Computed values

formula & symmetry & case & functional & calculated band gap [eV] & experimental value \\
\hline
trigonal FeGa$_{2}$S$_{4}$ & - & - & rVV10 & 0.67 & - \\
cubic ZrN & - & biaxially strained by -1.6% in the (110) plane & DFT-HSE06 & 0.00 & unstrained ZrN (Fm-3m): band gap 0 eV (a metal, no gap) \\
Sn$_{2}$GeSi & C2/m, #12 & - & DFT-PBEsol & 0.00 & - \\
HgSnBiSb & I2$_{1}$2$_{1}$2$_{1}$, #24 & - & DFT-PBEsol & 0.00 & - \\
Mg$_{3}$PbSe$_{4}$ & I-42m, #121 & - & HISS & 2.34 & - \\
HfNb$_{5}$Pd$_{2}$ & Immm, #71 & biaxially strained by +2% in the (100) plane & OFR2 & 0.00 & - \\
Ba2AuAlO4 & P4/mmm & - & DFT-HSE06 & 2.98 & - \\
Sn$_{6}$SiO$_{8}$ & F-43m, #216 & shear strain of +2.25% between the [110] and [001] directions & DFT-r2SCAN & 1.93 & - \\